With SevenNet-0 (machine-learned potential), we obtain for Na3ClI2 (space group P-3m1, no. 164) ((0001) plane strained biaxially by +1.5%) an average volume per atom of 31.0 Å³/atom.
With rev-vdW-DF2, we obtain for NbGeCSi (space group P3m1) (on the lattice of TiGeCSi) an electronic density of states near the Fermi level (within about 0.2 eV) of 0.335 states/eV per atom and a mean Fermi speed of 6.027 10⁵ m/s.
With GGA-PBE, we obtain for tellurium (space group Cmmm, no. 65) an electronic density of states near the Fermi level (within about 0.4 eV) of 0.579 states/eV per atom.
Calculations on rock salt cesium hydride with PET-OMAD-S (machine-learned potential) yield an average volume per atom of 30.6 Å³/atom. In experiments on it, the volume is 32.40 Å³/atom (diffraction).